Relaxed structures from a DFT study of Co on As's site in As2Se3 (P21/c)

They can include metastable forms and reference structures, such as a clean host or a free molecule. Learned potentials proposed many of the starting structures, and made any amorphous part.

A periodic cell (As23CoSe36, charge -2, atomic moments summing to 2 μB), relaxed in r2SCAN+rVV10 with forces of up to 0.14 eV/Å left:
60
Lattice="0 9.9959 0 0.1042 0 12.0943 12.9675 0 0.0064" pbc="T T T"
As 8.088 6.788 0.125
As 12.365 6.789 0.137
As 3.623 6.703 0.182
Se 8.686 8.875 1.136
Se 4.351 8.778 1.168
Se 12.909 8.905 1.169
Se 2.038 1.896 1.367
Se 6.308 1.956 1.457
Se 10.681 1.97 1.553
Se 6.566 5.923 1.831
Se 2.065 6.003 1.849
Se 10.823 5.97 1.86
As 5.913 8.024 2.834
As 10.271 8.113 2.823
As 1.473 8.271 2.894
As 4.786 2.94 3.127
As 0.575 2.704 3.156
As 9.3 2.962 3.327
Se 0.186 0.618 4.207
Se 4.284 0.828 4.185
Se 8.566 0.858 4.271
Se 4.514 6.989 4.554
Se 0.169 7.059 4.577
Se 8.889 7.057 4.561
Se 2.189 3.723 4.729
Se 6.337 3.771 4.802
Se 10.809 3.654 5.052
As 2.736 1.737 5.893
As 6.957 1.735 5.877
As 1.591 8.227 6.186
As 5.929 8.183 6.166
As 10.293 8.245 6.174
As 11.448 1.813 6.603
Se 2.244 6.145 7.212
Se 6.616 6.145 7.226
Se 10.894 6.19 7.253
Se 8.374 3.01 7.413
Se 4.172 2.929 7.508
Se 0.09 3.126 7.618
Se 8.705 9.095 7.846
Se 4.422 9.028 7.889
Se 0.126 9.084 7.928
As 3.797 6.912 8.899
As 8.176 6.983 8.895
As 12.445 6.98 8.939
As 2.746 1.949 9.234
Co 11.408 2.468 9.186
As 7.305 1.936 9.267
Se 6.642 4.003 10.302
Se 2.28 4.063 10.272
Se 9.473 1.383 10.383
Se 10.966 4.404 10.518
Se 2.405 7.956 10.606
Se 6.755 7.976 10.617
Se 11.095 8.081 10.627
Se 4.382 1.129 10.839
Se 12.828 1.255 10.801
As 0.669 3.143 11.929
As 5.014 3.148 11.938
As 9.486 3.233 11.987

A periodic cell (As23CoSe36, charge -4), relaxed in r2SCAN+rVV10 with forces of up to 0.14 eV/Å left:
60
Lattice="0 9.9959 0 0.1042 0 12.0943 12.9675 0 0.0064" pbc="T T T"
As 12.208 6.676 0.083
As 3.816 6.666 0.196
As 8.307 6.818 0.171
Se 0.067 8.685 1.238
Se 4.436 8.745 1.198
Se 8.64 8.883 1.325
Se 6.262 1.987 1.448
Se 2.006 1.984 1.477
Se 10.636 2.046 1.466
Se 2.3 5.843 1.894
Se 6.62 5.886 1.867
Se 10.735 5.89 1.941
As 1.642 7.978 2.905
As 6.033 7.98 2.876
As 10.267 8.044 2.921
As 0.593 3.04 3.115
As 9.137 3.059 3.126
As 4.807 2.935 3.193
Se 12.915 0.969 4.126
Se 4.203 0.842 4.226
Se 8.57 0.929 4.19
Se 0.237 6.929 4.611
Se 4.61 6.969 4.621
Se 8.853 7.085 4.673
Se 2.219 3.812 4.767
Se 10.649 3.933 4.776
Se 6.363 3.776 4.877
As 2.554 1.738 5.914
As 7.052 1.738 5.916
As 11.424 1.921 5.917
As 5.988 8.199 6.22
As 10.275 8.421 6.189
As 1.514 7.926 6.413
Se 2.656 5.908 7.197
Se 6.694 6.145 7.267
Se 11.14 6.464 7.26
Se 12.851 3.144 7.377
Se 4.096 2.754 7.529
Se 8.501 2.902 7.535
Se 12.544 0.025 7.834
Se 8.747 9.101 7.942
Se 4.475 8.991 7.956
As 12.936 7.698 8.394
As 4.005 6.817 8.946
As 8.3 6.933 8.922
Co 12.056 1.886 9.138
As 2.577 1.901 9.261
As 7.098 1.924 9.288
Se 11.086 3.773 10.029
Se 2.191 4.056 10.237
Se 6.451 4.051 10.229
Se 2.478 7.777 10.624
Se 6.888 7.91 10.659
Se 10.9 7.884 10.781
Se 4.249 1.113 10.891
Se 8.677 1.176 10.924
Se 12.911 1.02 11.018
As 9.543 3.277 11.77
As 0.607 3.085 11.928
As 4.914 3.162 11.931

A periodic cell (As23CoSe36, charge -4, atomic moments summing to 1.5 μB), relaxed in r2SCAN+rVV10 with forces of up to 0.12 eV/Å left:
60
Lattice="0 9.9959 0 0.1042 0 12.0943 12.9675 0 0.0064" pbc="T T T"
As 9.329 3.299 0.041
As 3.687 6.729 0.123
As 12.219 6.7 0.089
As 8.086 6.765 0.135
Se 0.015 8.81 1.117
Se 4.359 8.797 1.143
Se 8.656 8.854 1.183
Se 1.935 1.933 1.374
Se 6.276 1.96 1.444
Se 10.616 1.944 1.655
Se 2.147 5.879 1.813
Se 6.55 5.932 1.855
Se 10.746 5.977 1.906
As 1.534 8.026 2.794
As 5.914 8.043 2.838
As 10.239 8.139 2.88
As 4.713 2.928 3.113
As 0.533 2.951 3.09
As 9.234 2.971 3.364
Se 4.039 0.835 4.066
Se 0.056 0.849 4.256
Se 8.565 0.871 4.386
Se 0.151 7.019 4.537
Se 4.548 7.019 4.573
Se 8.861 7.051 4.588
Se 2.115 3.823 4.727
Se 6.253 3.6 4.928
Se 10.929 3.785 4.855
As 2.597 1.751 5.846
As 6.845 1.608 6.006
As 11.503 1.733 6.031
As 1.542 8.287 6.141
As 6.011 8.212 6.165
As 10.289 8.278 6.183
Se 6.678 6.103 7.227
Se 2.186 6.169 7.223
Se 10.88 6.163 7.275
Se 4.091 2.914 7.436
Se 12.788 2.904 7.67
Se 4.459 9.014 7.837
Se 13.026 9.14 7.794
Se 9.383 2.993 7.898
Se 8.74 9.05 7.89
As 3.79 6.877 8.847
As 8.226 6.883 8.906
As 12.412 6.902 8.939
As 7.537 2.021 8.99
As 2.689 1.974 9.205
Co 11.126 2.323 9.349
Se 6.739 4.009 10.233
Se 2.213 4.087 10.228
Se 2.424 7.939 10.579
Se 6.781 7.946 10.603
Se 11.045 8.053 10.601
Se 9.345 1.344 10.692
Se 10.941 4.431 10.701
Se 4.418 1.154 10.753
Se 12.764 1.289 10.774
As 5.098 3.162 11.83
As 0.577 3.166 11.906

A periodic cell (As23CoSe36, charge -3, atomic moments summing to 1.1 μB), relaxed in r2SCAN+rVV10:
60
Lattice="0 9.9959 0 0.1042 0 12.0943 12.9675 0 0.0064" pbc="T T T"
As 8.101 6.794 0.112
As 12.365 6.791 0.112
As 3.614 6.689 0.17
Se 4.383 8.783 1.122
Se 8.697 8.896 1.102
Se 12.851 8.956 1.126
Se 2.093 1.851 1.349
Se 6.311 1.963 1.432
Se 10.648 1.961 1.585
Se 6.593 5.916 1.818
Se 2.052 6.025 1.811
Se 10.825 5.992 1.845
As 5.925 8.03 2.793
As 10.29 8.148 2.794
As 1.413 8.428 2.88
As 0.601 2.636 3.109
As 4.783 2.922 3.104
As 9.347 2.949 3.435
Se 0.169 0.557 4.176
Se 4.265 0.828 4.188
Se 8.497 0.826 4.269
Se 4.519 6.997 4.512
Se 0.169 7.107 4.537
Se 8.909 7.071 4.53
Se 2.171 3.731 4.671
Se 6.308 3.779 4.794
Se 10.897 3.481 5.14
As 6.912 1.738 5.878
As 2.712 1.776 5.89
As 5.937 8.171 6.138
As 1.594 8.233 6.167
As 10.304 8.264 6.151
As 11.549 1.673 6.96
Se 2.256 6.141 7.171
Se 6.639 6.138 7.204
Se 10.896 6.182 7.197
Se 8.381 2.97 7.395
Se 4.137 2.989 7.476
Se 0.137 3.235 7.68
Se 8.72 9.093 7.837
Se 0.129 9.036 7.922
Se 4.438 9.018 7.864
As 3.797 6.902 8.872
As 12.414 6.922 8.926
As 8.198 6.978 8.877
As 2.654 2.025 9.193
Co 11.378 2.534 9.176
As 7.331 1.955 9.292
Se 9.581 1.532 10.346
Se 6.633 4.019 10.303
Se 2.3 4.12 10.302
Se 11.115 4.43 10.639
Se 2.413 7.951 10.575
Se 6.771 7.972 10.593
Se 11.08 8.079 10.59
Se 12.916 1.244 10.684
Se 4.349 1.145 10.784
As 0.671 3.084 11.915
As 4.98 3.137 11.909
As 9.522 3.313 12.048

A periodic cell (As23CoSe36, charge -1, atomic moments summing to 2.7 μB), relaxed in r2SCAN+rVV10 with forces of up to 0.10 eV/Å left:
60
Lattice="0 9.9959 0 0.1042 0 12.0943 12.9675 0 0.0064" pbc="T T T"
As 8.109 6.784 0.125
As 12.365 6.768 0.14
As 3.747 6.725 0.16
Se 8.725 8.865 1.133
Se 0.093 8.836 1.183
Se 4.397 8.793 1.177
Se 1.998 1.961 1.542
Se 6.243 1.964 1.459
Se 10.635 1.983 1.528
Se 6.602 5.934 1.848
Se 2.219 5.892 1.863
Se 10.835 5.976 1.87
As 5.968 8.034 2.85
As 10.295 8.116 2.835
As 1.61 8.018 2.858
As 0.57 2.971 3.223
As 4.775 2.975 3.165
As 9.148 2.998 3.165
Se 8.48 0.882 4.137
Se 4.223 0.874 4.226
Se 12.926 0.877 4.252
Se 8.896 7.048 4.545
Se 0.219 6.994 4.585
Se 4.578 7.004 4.572
Se 2.168 3.825 4.843
Se 6.329 3.827 4.821
Se 10.676 3.758 4.859
As 6.982 1.766 5.838
As 11.341 1.719 5.961
As 2.715 1.789 5.951
As 1.626 8.208 6.191
As 5.981 8.21 6.183
As 10.309 8.219 6.164
Se 2.28 6.154 7.246
Se 6.669 6.171 7.235
Se 10.937 6.175 7.241
Se 8.449 2.975 7.388
Se 12.665 2.894 7.524
Se 4.156 2.965 7.55
Se 4.468 9.032 7.903
Se 0.114 9.062 7.899
Se 8.767 9.083 7.856
As 3.854 6.919 8.909
As 8.226 6.977 8.913
As 12.488 6.959 8.934
As 7.293 1.898 9.201
As 2.701 1.976 9.263
Co 11.486 2.35 9.537
Se 6.651 3.96 10.263
Se 2.176 4.08 10.294
Se 9.368 1.309 10.439
Se 10.9 4.427 10.553
Se 2.471 7.951 10.633
Se 6.795 7.991 10.615
Se 11.13 8.066 10.634
Se 4.31 1.153 10.886
Se 12.978 1.159 10.918
As 5.011 3.182 11.914
As 0.657 3.135 12.006
As 9.415 3.22 11.959

A periodic cell (As23CoSe36, charge +1, atomic moments summing to 1 μB), relaxed in r2SCAN+rVV10 with forces of up to 0.17 eV/Å left:
60
Lattice="0 9.9959 0 0.1042 0 12.0943 12.9675 0 0.0064" pbc="T T T"
As 8.048 6.722 0.137
As 3.723 6.78 0.153
As 12.438 6.764 0.177
Se 8.725 8.773 1.15
Se 0.032 8.872 1.148
Se 4.403 8.831 1.176
Se 6.298 1.969 1.444
Se 1.878 2.022 1.462
Se 10.679 2.025 1.529
Se 6.53 5.914 1.864
Se 10.896 5.923 1.881
Se 2.193 5.982 1.881
As 1.622 8.125 2.841
As 5.946 8.03 2.86
As 10.298 8.05 2.853
As 0.518 3.039 3.242
As 4.868 2.986 3.168
As 9.186 3.007 3.217
Se 4.26 0.887 4.206
Se 8.568 0.87 4.157
Se 12.922 0.919 4.267
Se 4.533 7.017 4.574
Se 8.903 6.989 4.566
Se 0.248 7.074 4.57
Se 2.159 3.841 4.841
Se 6.434 3.777 4.833
Se 10.679 3.76 4.956
As 7.045 1.698 5.862
As 2.756 1.791 5.916
As 11.328 1.673 5.972
As 5.961 8.202 6.179
As 10.321 8.184 6.173
As 1.646 8.276 6.193
Se 6.598 6.146 7.233
Se 10.989 6.145 7.235
Se 2.283 6.209 7.225
Se 8.51 2.92 7.445
Se 4.188 2.969 7.535
Se 12.619 2.917 7.648
Se 8.774 9.027 7.877
Se 0.119 9.081 7.931
Se 4.48 9.058 7.913
As 8.176 6.921 8.895
As 12.544 6.942 8.914
As 3.839 6.96 8.917
As 7.281 1.862 9.23
As 2.747 2.014 9.255
Co 11.287 2.163 9.377
Se 6.68 3.948 10.242
Se 2.155 4.125 10.275
Se 10.887 4.198 10.335
Se 9.363 1.273 10.517
Se 11.094 7.888 10.638
Se 2.439 8 10.627
Se 6.787 7.958 10.617
Se 12.812 1.306 10.751
Se 4.295 1.173 10.905
As 5.053 3.202 11.92
As 9.427 3.242 12.006
As 0.627 3.292 11.968

A periodic cell (As23CoSe36, charge +1, atomic moments summing to 2.6 μB), relaxed in r2SCAN+rVV10 with forces of up to 0.13 eV/Å left:
60
Lattice="0 9.9959 0 0.1042 0 12.0943 12.9675 0 0.0064" pbc="T T T"
As 3.757 6.766 0.141
As 8.089 6.777 0.135
As 12.439 6.795 0.154
Se 8.739 8.841 1.148
Se 4.417 8.815 1.183
Se 0.074 8.873 1.167
Se 1.861 2.022 1.497
Se 6.263 1.975 1.465
Se 10.665 2.035 1.537
Se 2.215 5.941 1.847
Se 6.578 5.909 1.842
Se 10.899 5.929 1.847
As 1.66 8.07 2.837
As 10.315 8.054 2.826
As 5.977 8.016 2.85
As 4.819 2.993 3.174
As 9.174 3.023 3.225
As 0.485 3.033 3.256
Se 4.222 0.891 4.209
Se 8.543 0.887 4.156
Se 12.87 0.915 4.28
Se 0.269 7.032 4.557
Se 4.572 6.983 4.56
Se 8.94 6.994 4.553
Se 6.372 3.795 4.845
Se 2.119 3.822 4.871
Se 10.664 3.779 4.968
As 7.009 1.714 5.856
As 2.73 1.766 5.936
As 11.284 1.68 5.987
As 1.682 8.226 6.173
As 5.994 8.183 6.16
As 10.351 8.188 6.16
Se 2.309 6.175 7.239
Se 6.655 6.151 7.244
Se 11.018 6.164 7.253
Se 8.456 2.934 7.438
Se 4.169 2.95 7.55
Se 12.631 2.855 7.656
Se 8.791 9.056 7.838
Se 4.499 9.033 7.886
Se 0.17 9.096 7.889
As 3.876 6.943 8.915
As 8.221 6.965 8.903
As 12.575 6.989 8.92
As 7.255 1.877 9.234
As 2.73 1.976 9.264
Co 11.333 2.324 9.515
Se 6.664 3.957 10.265
Se 2.155 4.096 10.273
Se 10.688 4.375 10.371
Se 9.348 1.254 10.498
Se 2.481 7.995 10.618
Se 6.813 7.997 10.611
Se 11.145 7.99 10.623
Se 12.884 1.184 10.779
Se 4.297 1.161 10.91
As 0.609 3.207 11.934
As 5.025 3.197 11.928
As 9.36 3.196 12.012

A periodic cell (As23CoSe36, charge +1, atomic moments summing to 4 μB), relaxed in r2SCAN+rVV10 with forces of up to 0.14 eV/Å left:
60
Lattice="0 9.9959 0 0.1042 0 12.0943 12.9675 0 0.0064" pbc="T T T"
As 3.74 6.759 0.145
As 8.093 6.781 0.136
As 12.437 6.84 0.135
Se 4.4 8.802 1.199
Se 8.731 8.847 1.157
Se 0.075 8.894 1.214
Se 1.93 2.038 1.513
Se 6.264 1.97 1.465
Se 10.667 2 1.524
Se 2.178 5.946 1.841
Se 6.58 5.916 1.844
Se 10.916 5.974 1.844
As 10.301 8.079 2.847
As 5.97 8.015 2.865
As 1.65 8.063 2.87
As 0.517 3.04 3.244
As 4.81 3.004 3.162
As 9.153 3.022 3.164
Se 8.504 0.89 4.106
Se 4.229 0.897 4.202
Se 12.878 0.911 4.22
Se 0.239 7.037 4.582
Se 4.568 6.984 4.574
Se 8.932 7.005 4.575
Se 6.384 3.801 4.827
Se 2.123 3.817 4.88
Se 10.652 3.779 4.902
As 7.016 1.726 5.841
As 11.206 1.641 5.853
As 2.738 1.768 5.937
As 1.664 8.23 6.19
As 5.974 8.189 6.181
As 10.346 8.182 6.189
Se 6.636 6.15 7.253
Se 2.294 6.178 7.254
Se 11.012 6.153 7.277
Se 8.492 2.933 7.403
Se 12.572 2.647 7.578
Se 4.165 2.945 7.555
Se 0.158 9.113 7.898
Se 4.481 9.063 7.897
Se 8.78 9.059 7.857
As 3.866 6.961 8.914
As 8.192 6.968 8.917
As 12.567 7.009 8.933
As 7.279 1.875 9.196
As 2.73 1.969 9.273
Co 11.344 2.309 9.505
Se 6.672 3.953 10.249
Se 2.143 4.071 10.297
Se 9.334 1.228 10.468
Se 10.924 4.366 10.499
Se 2.475 8.01 10.629
Se 6.792 7.996 10.628
Se 11.146 8.057 10.627
Se 12.894 1.214 10.841
Se 4.304 1.165 10.915
As 5.045 3.205 11.916
As 0.619 3.204 11.998
As 9.423 3.172 11.966

A periodic cell (As23CoSe36, charge +3, atomic moments summing to 1 μB), relaxed in r2SCAN+rVV10 with forces of up to 0.15 eV/Å left:
60
Lattice="0 9.9959 0 0.1042 0 12.0943 12.9675 0 0.0064" pbc="T T T"
As 9.112 3.559 0.088
As 3.823 6.797 0.169
As 8.069 6.827 0.166
As 12.618 6.513 0.334
Se 0.107 8.72 1.109
Se 1.645 2.075 1.231
Se 8.882 8.825 1.181
Se 4.418 8.871 1.204
Se 6.287 2.077 1.452
Se 10.583 2.159 1.457
Se 2.358 5.96 1.941
Se 6.58 5.997 1.894
Se 10.943 5.801 1.97
As 10.389 7.97 2.881
As 1.714 8.082 2.862
As 6.003 8.112 2.88
As 0.326 2.961 3.181
As 4.984 3.092 3.244
As 9.193 3.027 3.31
Se 12.861 0.767 4.146
Se 8.584 0.835 4.155
Se 4.519 0.943 4.288
Se 0.346 6.986 4.57
Se 8.962 6.973 4.609
Se 4.639 7.051 4.599
Se 2.048 3.681 4.758
Se 6.591 3.806 4.913
Se 10.79 3.608 5.061
As 11.266 1.379 5.841
As 7.05 1.622 5.836
As 2.809 1.708 5.879
As 10.428 8.1 6.22
As 1.764 8.161 6.182
As 6.028 8.247 6.222
Se 2.461 6.104 7.193
Se 11.053 6.037 7.273
Se 6.721 6.218 7.271
Se 4.178 2.941 7.493
Se 8.542 3.015 7.654
Se 12.428 2.704 7.829
Se 0.214 8.921 7.922
Se 4.515 9.072 7.948
Se 8.95 9.086 7.913
As 12.768 6.735 8.84
As 3.947 6.943 8.93
As 8.235 7.039 8.96
Co 10.377 2.489 9.139
As 2.818 1.916 9.229
As 6.974 2.072 9.287
Se 12.333 1.426 9.833
Se 2.076 4.032 10.153
Se 6.412 4.172 10.27
Se 10.545 4.446 10.34
Se 2.467 7.912 10.625
Se 8.95 1.551 10.719
Se 11.233 7.401 10.68
Se 6.843 8.109 10.657
Se 4.332 1.195 10.942
As 0.435 3.264 11.715
As 4.917 3.275 11.988

A periodic cell (As23CoSe36, charge +2, atomic moments summing to 1.8 μB), relaxed in r2SCAN+rVV10 with forces of up to 0.20 eV/Å left:
60
Lattice="0 9.9959 0 0.1042 0 12.0943 12.9675 0 0.0064" pbc="T T T"
As 3.793 6.781 0.168
As 8.096 6.759 0.18
As 12.588 6.617 0.289
Se 0.086 8.803 1.113
Se 4.447 8.847 1.185
Se 8.839 8.798 1.179
Se 1.733 2.025 1.331
Se 6.285 2.046 1.439
Se 10.609 2.132 1.491
Se 6.578 5.949 1.894
Se 2.301 6.003 1.936
Se 10.975 5.859 1.957
As 10.385 8.011 2.877
As 1.689 8.147 2.855
As 6 8.071 2.876
As 0.429 3.019 3.174
As 4.939 3.039 3.228
As 9.106 3.065 3.233
Se 8.526 0.873 4.097
Se 12.872 0.864 4.145
Se 4.391 0.911 4.24
Se 4.604 7.048 4.597
Se 8.979 6.997 4.609
Se 0.324 7.066 4.578
Se 2.095 3.758 4.788
Se 6.528 3.787 4.906
Se 10.653 3.704 4.978
As 11.236 1.53 5.816
As 2.763 1.734 5.873
As 7.129 1.662 5.88
As 10.443 8.123 6.223
As 1.718 8.243 6.221
As 6.021 8.219 6.219
Se 2.388 6.158 7.205
Se 11.102 6.056 7.257
Se 6.695 6.171 7.259
Se 4.144 2.92 7.516
Se 8.657 2.91 7.613
Se 12.47 2.564 7.671
Se 8.929 9.04 7.922
Se 0.186 9.012 7.98
Se 4.532 9.06 7.954
As 12.739 6.814 8.873
As 3.915 6.938 8.927
As 8.243 6.959 8.935
As 2.736 1.905 9.224
Co 10.741 2.268 9.21
As 7.108 1.967 9.259
Se 2.011 4.013 10.159
Se 6.527 4.07 10.235
Se 10.737 4.334 10.315
Se 12.393 1.317 10.595
Se 2.481 7.954 10.63
Se 9.058 1.383 10.679
Se 11.174 7.512 10.658
Se 6.856 8.007 10.651
Se 4.307 1.196 10.914
As 0.438 3.209 11.807
As 4.965 3.258 11.942
As 9.322 3.424 12.066

A periodic cell (As23CoSe36, charge +2, atomic moments summing to 1.9 μB), relaxed in r2SCAN+rVV10 with forces of up to 0.12 eV/Å left:
60
Lattice="0 9.9959 0 0.1042 0 12.0943 12.9675 0 0.0064" pbc="T T T"
As 3.777 6.826 0.075
As 8.113 6.82 0.073
As 12.406 6.83 0.095
Se 4.411 8.844 1.178
Se 8.772 8.838 1.152
Se 0.049 8.794 1.267
Se 6.335 2.104 1.414
Se 2.061 1.777 1.608
Se 10.591 2.018 1.569
Se 2.266 5.903 1.767
Se 6.577 5.937 1.767
Se 10.886 5.892 1.782
As 5.99 8.021 2.819
As 10.301 7.985 2.841
As 1.673 7.965 2.863
As 0.513 2.865 3.209
As 4.982 3.106 3.196
As 9.096 3.071 3.217
Se 8.454 0.88 4.051
Se 12.918 0.764 4.239
Se 4.5 0.958 4.256
Se 8.904 6.926 4.543
Se 4.611 6.972 4.542
Se 0.284 6.924 4.562
Se 2.137 3.741 4.783
Se 10.698 3.679 4.916
Se 6.517 3.836 4.912
As 11.208 1.507 5.796
As 7 1.634 5.786
As 2.831 1.737 5.898
As 10.352 8.117 6.127
As 1.664 8.205 6.135
As 6.011 8.194 6.136
Se 2.346 6.184 7.204
Se 10.974 6.11 7.265
Se 6.661 6.195 7.27
Se 4.197 2.962 7.523
Se 8.559 3.041 7.526
Se 12.371 2.545 7.647
Se 0.148 9.068 7.838
Se 4.498 9.115 7.822
Se 8.838 9.113 7.791
Co 10.471 2.433 8.896
As 3.893 7.025 8.866
As 12.545 6.984 8.89
As 8.237 7.057 8.896
As 7.07 2.084 9.232
As 2.754 2.016 9.265
Se 2.184 4.259 10.024
Se 6.596 4.179 10.253
Se 11.274 4.041 10.436
Se 9.131 1.389 10.538
Se 2.476 8.058 10.574
Se 6.836 8.094 10.596
Se 11.162 8.072 10.59
Se 4.388 1.297 10.897
As 0.539 3.807 11.692
Se 0.701 1.439 11.876
As 5.024 3.35 11.943
As 9.534 3.324 12.051

A periodic cell (As23CoSe36, charge +2), relaxed in r2SCAN+rVV10 with forces of up to 0.15 eV/Å left:
60
Lattice="0 9.9959 0 0.1042 0 12.0943 12.9675 0 0.0064" pbc="T T T"
As 3.782 6.804 0.095
As 8.107 6.789 0.081
As 12.405 6.827 0.111
Se 8.777 8.817 1.131
Se 4.434 8.831 1.169
Se 0.06 8.79 1.265
Se 6.287 2.089 1.432
Se 10.59 1.944 1.556
Se 2.076 1.671 1.722
Se 2.286 5.892 1.805
Se 6.583 5.92 1.789
Se 10.895 5.882 1.802
As 5.998 8.015 2.823
As 10.306 7.987 2.836
As 1.682 7.971 2.864
As 0.491 2.823 3.231
As 9.073 3.016 3.166
As 4.909 3.115 3.176
Se 8.444 0.851 4.061
Se 4.373 0.964 4.2
Se 12.847 0.741 4.293
Se 8.899 6.935 4.534
Se 4.601 6.989 4.543
Se 0.285 6.935 4.564
Se 2 3.725 4.894
Se 10.657 3.682 4.877
Se 6.478 3.822 4.871
As 11.123 1.52 5.808
As 6.966 1.642 5.767
As 2.815 1.723 5.939
As 10.343 8.136 6.122
As 1.657 8.232 6.135
As 6.001 8.216 6.136
Se 10.985 6.123 7.243
Se 2.339 6.215 7.206
Se 6.65 6.201 7.24
Se 4.217 2.959 7.52
Se 8.499 3.053 7.452
Se 12.285 2.569 7.67
Se 4.494 9.111 7.837
Se 8.831 9.085 7.802
Se 0.137 9.066 7.858
Co 10.402 2.895 8.81
As 3.895 7.021 8.878
As 8.221 7.024 8.888
As 12.542 6.983 8.904
As 2.787 2.016 9.269
As 7.149 2.018 9.255
Se 2.228 4.263 10.015
Se 9.402 1.473 10.296
Se 6.659 4.121 10.272
Se 11.4 4.088 10.469
Se 2.481 8.041 10.596
Se 6.839 8.067 10.599
Se 11.149 8.058 10.603
Se 4.409 1.261 10.892
As 0.643 3.834 11.751
Se 0.767 1.467 11.923
As 5.023 3.325 11.924
As 9.632 3.272 12.006

A periodic cell (As23CoSe36, charge +2, atomic moments summing to 3.4 μB), relaxed in r2SCAN+rVV10 with forces of up to 0.12 eV/Å left:
60
Lattice="0 9.9959 0 0.1042 0 12.0943 12.9675 0 0.0064" pbc="T T T"
As 3.774 6.814 0.104
As 8.112 6.817 0.1
As 12.391 6.803 0.131
Se 8.792 8.834 1.177
Se 4.393 8.856 1.174
Se 0.051 8.781 1.261
Se 6.339 2.114 1.41
Se 2.021 1.809 1.519
Se 10.611 2.011 1.554
Se 2.273 5.902 1.803
Se 10.877 5.891 1.833
Se 6.577 5.955 1.802
As 5.979 8.055 2.817
As 1.68 7.977 2.862
As 10.34 8.009 2.857
As 0.469 2.871 3.148
As 4.963 3.112 3.176
As 9.151 3.071 3.219
Se 8.455 0.908 4.073
Se 12.914 0.742 4.155
Se 4.484 0.974 4.237
Se 0.287 6.947 4.577
Se 4.605 7.023 4.551
Se 8.925 6.978 4.569
Se 2.078 3.735 4.755
Se 10.747 3.668 4.949
Se 6.501 3.887 4.872
As 11.219 1.439 5.734
As 6.998 1.72 5.804
As 2.819 1.75 5.877
As 1.689 8.211 6.132
As 6.006 8.252 6.145
As 10.38 8.134 6.16
Se 2.374 6.189 7.191
Se 6.654 6.237 7.249
Se 10.999 6.12 7.297
Se 4.169 2.99 7.498
Se 8.504 3.123 7.501
Se 12.472 2.199 7.642
Se 8.865 9.099 7.825
Se 0.218 9.038 7.914
Se 4.488 9.118 7.851
Co 10.446 2.445 8.829
As 3.905 7.018 8.884
As 8.219 7.043 8.913
As 12.539 6.961 8.956
As 2.764 2.023 9.26
As 7.138 2.077 9.25
Se 2.111 4.255 9.978
Se 6.653 4.17 10.281
Se 11.214 4.14 10.429
Se 9.13 1.3 10.584
Se 2.471 8.026 10.592
Se 6.83 8.081 10.615
Se 11.161 8.081 10.628
Se 4.409 1.306 10.885
As 0.453 3.784 11.642
Se 0.67 1.407 11.799
As 5.036 3.361 11.937
As 9.502 3.266 12.008

A periodic cell (As23CoSe36, charge +1, atomic moments summing to 1.1 μB), relaxed in r2SCAN+rVV10 with forces of up to 0.34 eV/Å left:
60
Lattice="0 9.9959 0 0.1042 0 12.0943 12.9675 0 0.0064" pbc="T T T"
As 3.793 6.769 0.12
As 8.127 6.807 0.132
As 12.498 6.774 0.149
Se 0.115 8.864 1.136
Se 4.446 8.814 1.181
Se 8.791 8.855 1.17
Se 1.749 2.008 1.392
Se 6.246 2.005 1.484
Se 10.601 2.079 1.578
Se 6.617 5.934 1.834
Se 10.943 5.933 1.842
Se 2.253 5.965 1.834
As 10.36 8.049 2.843
As 1.686 8.084 2.834
As 6.009 8.031 2.856
As 0.458 3.032 3.199
As 4.872 3.018 3.245
As 9.134 3.073 3.266
Se 4.275 0.894 4.231
Se 8.514 0.907 4.159
Se 12.883 0.901 4.203
Se 0.299 7.016 4.547
Se 4.625 6.986 4.572
Se 8.983 6.993 4.571
Se 2.099 3.778 4.831
Se 6.415 3.792 4.941
Se 10.662 3.744 5.009
As 11.256 1.59 5.879
As 2.74 1.749 5.927
As 7.102 1.706 5.932
As 1.715 8.2 6.173
As 6.029 8.193 6.178
As 10.42 8.152 6.178
Se 2.373 6.138 7.21
Se 11.047 6.12 7.28
Se 6.724 6.168 7.257
Se 4.143 2.927 7.566
Se 8.602 2.913 7.606
Se 12.525 2.614 7.7
Se 0.211 9.07 7.883
Se 4.534 9.067 7.891
Se 8.882 9.09 7.854
As 12.641 6.948 8.905
As 3.915 6.954 8.887
As 8.269 7.007 8.917
Co 10.867 2.282 9.182
As 2.701 1.95 9.272
As 7.144 1.935 9.305
Se 2.09 4.067 10.247
Se 6.548 4.033 10.285
Se 10.706 4.244 10.368
Se 9.171 1.312 10.624
Se 11.18 7.914 10.605
Se 2.516 7.994 10.594
Se 6.851 8.042 10.615
Se 12.488 1.351 10.739
Se 4.279 1.173 10.94
As 0.465 3.251 11.883
As 4.946 3.225 11.969
As 9.314 3.287 12.086
